DFT results

| compound | space group | system | theory | remark | volume [Å³/atom] | observed |
|---|---|---|---|---|---|---|
| rhombohedral CAl4Cl6O | R3m, #160 | external pressure of 0.5 GPa | rVV10 | - | 25 | - |
| CdHgSeTe | Pmm2 | +1% biaxial strain in the (010) plane | r2SCAN meta-GGA | - | 33 | - |
| trigonal Ba3CaRu2O9 | P-3m1, #164 | - | r2SCAN meta-GGA | - | 14 | Ba3CaRu2O9 (P63/mmc): volume = 14.64 Å³/atom (diffraction) |
| Sc3Ga | I4/mmm | - | SevenNet-0 (machine-learned potential) | doubtful: it relaxed to a cell whose proportions differ from the given one's by over 8% | 21 | - |